Calculated properties

* Hf4Ti2SiGe3 (Amm2): PET-OMat-S (machine-learned potential) ΔH_f -0.72 eV atom⁻¹
* Ga3Al5As8 (Cm), neutral Ga_i, supercell size: 64 atoms: HSE06 calculated max. energy gap near E_F 1.592 eV, calculated HOMO-LUMO energy gap ΔE_HL 0.000 eV
* LaPdZnGa2 (I-4m2), (100) surface, 4.3-Å-thick slab: HSE12s (remark: doubtful: it includes the strain energy of another functional's geometry) surface energy σ 1.18 J/m2
* MgPd3Au12 (P4/mmm), Cu substituting for Pd (site 2 of 2), 1 in 6: optPBE-vdW DOS near E_F (about ±0.4 eV) 0.333 states/eV per atom
* NaCl-type CdSe: HSE06 (remark: doubtful: the average over energy may be far from the value at the Fermi level itself, and can even change the other way) DOS near E_F (about ±0.4 eV) 0.124 states/eV per atom
* NbMnAu2 (P4/mmm), neutral H_i, 32-atom simulation cell, with respect to the elemental phases: r²SCAN (remark: doubtful: it includes the strain energy of another functional's geometry) defect formation energy 0.04 eV
* orthorhombic Ti3Sn, (110) surface, 15.0-Å-thick slab: HSEsol electron work function 4.65 eV
* Fe2Co2PtNi (P-3m1): PBEsol DOS near E_F (about ±0.2 eV) 0.577 states/eV per atom, spin polarisation near the Fermi level -44.26 %, G_H 79.94 GPa, Young's modulus (Voigt–Reuss–Hill average) 214.9 GPa, c11 408.2 GPa, c12 163.7 GPa
* PbSi2Ge3 (C2221): PET-OMat-S (machine-learned potential) Debye temperature Θ_D from the average sound velocity 295.9 K
* Rb2NbBr2I4 (C2/m): PET-OMAD-S (machine-learned potential) ΔH_f -1.18 eV atom⁻¹
* CsBiO2 (C2/c), Pb_Bi, 1/8 substitution: PBEsol0 calculated HOMO-LUMO energy gap ΔE_HL 2.000 eV, net μ_spin per cell 1 Bohr magnetons, largest local magnetic moment (spin contribution) 0.179 Bohr magnetons
* Ni2GeS4 (Fd-3m): r²SCAN DOS near E_F (about ±0.4 eV) 0.699 states/eV per atom
* AgZnGaSe3 (Cm): HSE06 calculated VBM–CBM gap 1.06 eV
* Sc5Sb4S (I4/mmm), (110) surface, 11.4-Å-thick slab: v2-sregTM electron work function 4.09 eV
* UH2O4 (Cmce), N substituting for O (2-fold site), 1 in 24: r²SCAN net μ_spin per cell 1 Bohr magnetons, largest local magnetic moment (spin contribution) 0.408 Bohr magnetons
* LuH2Br (R-3m), sheet, 2 layers: rev-vdW-DF2 electron affinity 3.35 eV
* Zr2Ag4Zn3 (Fmmm): PBEsol V/N 16.5 Å³ per atom
* Mg3Au2Zn4 (C2/m), (010) surface, 8.5-Å-thick slab: PBEsol electron work function 4.19 eV
* NaBH4 (P42/nmc), (001) surface, 11.6-Å-thick slab: vdW-DF-C09 (remark: doubtful: it includes the strain energy of another functional's geometry) surface energy σ 0.34 J/m2
* CuHgInTe3 (Cm), neutral Cu-on-Te antisite (next to 1 Cu, 1 Hg and 2 In), 36-atom cell, from the pure elements: r2SCAN+rVV10 (remark: doubtful) defect formation energy 2.71 eV
* double perovskite MgNd2TiO6, (010) surface, 5.6-Å-thick slab: SevenNet-0+D3(BJ) (machine-learned potential) surface energy σ 1.47 J/m2
* YRuZn2 (I4/mmm), (100) surface, 8.0-Å-thick slab: r²SCAN DOS near E_F (about ±0.2 eV) 0.630 states/eV per atom
* CaTaAs2 (R-3m), P_As, 1/14 substitution: r2SCAN-L DOS near E_F (about ±0.4 eV) 0.435 states/eV per atom
* InGaBAs3 (P1), Fe substituting for Ga (site 2 of 2), 1 in 4: r2SCAN+rVV10 (remark: doubtful: the moment doesn't fit the electron count, so bands are partly filled on this k-mesh) calculated HOMO-LUMO energy gap ΔE_HL 0.000 eV
* Pd5AuAs (P4/mmm), neutral V_Au, supercell size: 28 atoms: r²SCAN DOS near E_F (about ±0.4 eV) 0.566 states/eV per atom
* YRh2Ga2 (Cmme), In_Ga (4-fold site), 1/12 substitution: HSE06 substitution energy 0.65 eV
* monoclinic GdNbO4, Br_O (3-fold site), 1/16 substitution: HSE06 calculated max. energy gap near E_F 3.226 eV, calculated HOMO-LUMO energy gap ΔE_HL 1.347 eV, net μ_spin per cell 27 Bohr magnetons, largest local magnetic moment (spin contribution) 6.844 Bohr magnetons [experiment: GdNbO4 (C2/c): optical gap = 4.93 eV (from a fit that allows for excitons, at an unstated temperature, by diffuse reflectance, on a powder)]
* Hf2S3Te (C2/m), ultrathin sheet, 1-layer: HSE06+D3 ionization potential (IP) 5.41 eV
* Ti4In (Immm), (010) surface, 7.8-Å-thick slab: r2SCAN+SOC DOS near E_F (about ±0.2 eV) 1.680 states/eV per atom
* VCoNi2Si5 (Imm2), (100) surface, 5.7-Å-thick slab: r²SCAN DOS near E_F (about ±0.2 eV) 0.439 states/eV per atom
* WCo3Ni4 (I4/mmm), Pd_Co (next to 4 Co and 8 Ni), 1/12 substitution: vdW-DF2 DOS near E_F (about ±0.4 eV) 1.162 states/eV per atom, spin polarisation near the Fermi level -29.38 %, net μ_spin per cell 14.69 Bohr magnetons, largest local magnetic moment (spin contribution) 1.623 Bohr magnetons
* Ba2LaTaO6 (R-3): HSE06 calculated max. energy gap near E_F 5.183 eV, calculated HOMO-LUMO energy gap ΔE_HL 5.183 eV